compound, symmetry, system, theory, remark, result, observed
rutile CrO2, -, "biaxially strained by -2.4% in the (110) plane, cell otherwise fixed", PET-OMat-S (machine-learned potential), -, "energy relative to the unstrained cell 21.04 meV/atom; mean in-plane stress, positive in tension -15.10 GPa", -
Na6Cl5I, "Cmmm, orthorhombic", "biaxially strained by +1.5% in the (001) plane, cell otherwise fixed", GGA-PBE, doubtful, hole mass (harmonic mean over directions) 1.317 m_e, -
HfSnS4, -, "nanosheet, in the unit cell of HfSnSe4", GGA-PBEsol, -, ionization energy 6.71 eV, -
ordered In0.8Al0.2Sb, "R3m, rhombohedral", -, PET-MAD-S 1.6+D3(BJ) (machine-learned potential), -, volume 33.3 Å³ per atom, -
Al6C5, "C2/m, monoclinic", in the unit cell of Hf6C5, PBEsol+SOC, -, density of states within about 0.4 eV of the Fermi level 0.380 states/eV per atom, -
Al2PBi, "R-3m, rhombohedral", -, optB88-vdW, -, density of states at the Fermi level 0.411 states/eV per atom; mean Fermi velocity 9.703 10⁵ m/s, -
PbS2, "I4/mcm, tetragonal", (100) in-plane biaxial strain of +1%, SevenNet-l3i5 (machine-learned potential), -, "energy relative to the unstrained cell 0.750 meV/atom; mean in-plane stress, positive in tension 0.485 GPa", -
ZnSe, "P63/mmc, hexagonal", -, GGA-PBEsol, -, density of states within about 0.2 eV of the Fermi level 0.056 states/eV per atom; energy relative to the zinc blende structure 162.4 meV/atom, -
Hf2TiVO8, "Cm, monoclinic", -, GGA-PBEsol, -, largest spin moment on one atom 0.948 μB, -
Te4Se5, "P1, triclinic", (100) in-plane biaxial strain of +1.5%, GGA-PBEsol, -, volume 28.0 Å³ per atom, -
WSSe, -, sheet, GGA-PBE, -, formation energy -0.68 eV per atom, -
ZrSnSe4, -, "sheet, +4.8% uniaxial strain in its plane, at right angles to a shortest lattice vector, other dimensions held", RPBE, -, "density of states within about 0.2 eV of the Fermi level 0.250 states/eV per atom; energy relative to the unstrained cell 14.02 meV/atom; uniaxial stress, positive in tension 2.085 N/m", -
Ti, Im-3m, -, GGA-PBE, -, density of states within about 0.2 eV of the Fermi level 2.314 states/eV per atom; mean Fermi velocity 2.961 10⁵ m/s, -
BaSrHfZrO6, "P4/nmm, tetragonal", -, HSE, doubtful: it includes the strain energy of another functional's geometry, energy relative to the F-43m order 0.244 meV/atom, -
Hf4AuCu, "C2/m, monoclinic", (001) in-plane biaxial strain of -3%, GGA-PBE, -, "density of states within about 0.2 eV of the Fermi level 0.479 states/eV per atom; energy relative to the unstrained cell 22.57 meV/atom; mean in-plane stress, positive in tension -6.345 GPa", -
Ta2Nb3C2N3, "Amm2, orthorhombic", -, LDA, -, formation energy -1.21 eV per atom, -
tetragonal BaTiO3, P4mm, at 7.5 GPa, PET-OMat-S (machine-learned potential), without LO-TO splitting, highest zone-center phonon 517 cm⁻¹, "BaTiO3 (P4mm) at ambient pressure: highest zone-centre phonon = 515 cm⁻¹ (single crystal, Raman)"
Sc2InAl3Mg3O12, "Cm, monoclinic", (001) in-plane biaxial strain of +1.5%, GGA-PBEsol, -, electron effective mass 0.40 electron masses, -
Cu4Zn4AsP3, P-43m, +1.5% biaxial strain in the (001) plane, r²SCAN+rVV10, -, volume 15.3 Å³ per atom, -
Sr2CaHf2O7, "I4mm, tetragonal", -, SevenNet-0 (machine-learned potential), -, lowest optical phonon at the zone centre (negative if imaginary) -116.4 cm⁻¹, -
Bi2Se2Te, -, nanosheet, GGA-PBEsol, doubtful, calculated smallest direct gap 1.262 eV, -
ordered In0.25Al0.75P, "R3m, rhombohedral", (10-10) in-plane biaxial strain of -0.75%, WC, -, calculated smallest direct gap 1.901 eV, -
TiWO5, "Pmn21, orthorhombic", (001) in-plane biaxial strain of +0.8%, GGA-PBE, -, electron effective mass 0.91 electron masses, -
HfTa, "P4/mmm, tetragonal", -, GGA-PBEsol, without LO-TO splitting, highest zone-center phonon 99 cm⁻¹, -
PtSi, "P63mc, hexagonal", -, GGA-PBE, -, density of states within about 0.2 eV of the Fermi level 0.306 states/eV per atom; mean Fermi velocity 9.637 10⁵ m/s, -
W3MoTe8, Pmm2, -, rev-vdW-DF2, -, volume 25.4 Å³ per atom, -
KFeZr2F11, C2/m, -, PBE+U, -, largest spin moment on one atom 3.800 μB, -
Sn4S2SeTe, "Pm, monoclinic", -, r²SCAN, -, hole mass (harmonic mean over directions) 0.247 m_e, -
LuLaRu6Si4, "P6/mmm, hexagonal", (0001) in-plane biaxial strain of -3%, PET-OMAD-S (machine-learned potential), -, "energy relative to the unstrained cell 20.33 meV/atom; mean in-plane stress, positive in tension -7.449 GPa", -
ordered Hf0.75Ti0.25S2, "P2/m, monoclinic", (001) in-plane biaxial strain of +1.5%, PBE+D3(BJ), doubtful, electron effective mass 0.66 electron masses, -
BaMn2P2, "P-3m1, trigonal", -, GGA-PBEsol, -, density of states within about 0.2 eV of the Fermi level 0.725 states/eV per atom; spin polarisation near the Fermi level 6.80 %; largest spin moment on one atom 1.840 μB, "BaMn2P2 (ThCr2Si2-type tetragonal, I4/mmm): ordered moment = 4.2 μB (powder, for Mn, neutron diffraction)"
WC-type CrC, -, (0001) in-plane biaxial strain of -3%, rSCAN, -, "density of states within about 0.2 eV of the Fermi level 0.262 states/eV per atom; mean Fermi velocity 4.199 10⁵ m/s; energy relative to the unstrained cell 36.04 meV/atom; mean in-plane stress, positive in tension -24.02 GPa", -